Simulation summary

## tetragonal Gd2O2Sc in No. 139
DFT-PBEsol results
net spin moment: 3.18 μB per atom

## monoclinic AlAsSe in No. 11
MS2 results
harmonic average of the effective mass of holes over crystal directions: 0.845 m₀

## Lu2O3 in Cmcm, -3% biaxial strain in the (010) plane
PET-MAD-S 1.6+D3(BJ) (machine-learned potential) results
volume per atom: 11.9 Å³ per atom
measured: unstrained Lu2O3 (I213): volume 14.02 Å³/atom (diffraction)

## rhombohedral AgInSeTe in No. 160, +2.4% equibiaxial strain in (0001)
TM results
remark: doubtful
average vF: 3.377 10⁵ m/s

## Co3Cu5 in Pmm2
DFT-HSE06 results
average DOS within approximately ±0.2 eV of the Fermi level: 0.293 states/eV per atom
spin polarisation near the Fermi level: -22.23 %
largest single-site spin moment (m_max): 2.156 μB

## tetragonal CuGa2Rh4Zn in No. 123
PET-MAD-S 1.6 (machine-learned potential) results
bulk modulus B: 188 GPa

## monoclinic AsCuKRb in No. 11
DFT-HSE06 results
electron band mass: 0.26 m₀

## orthorhombic As2GeS2Te2 in No. 25, pressure: 0.5 GPa
DFT-r2SCAN results
remark: doubtful
average DOS within approximately ±0.4 eV of the Fermi level: 0.320 states/eV per atom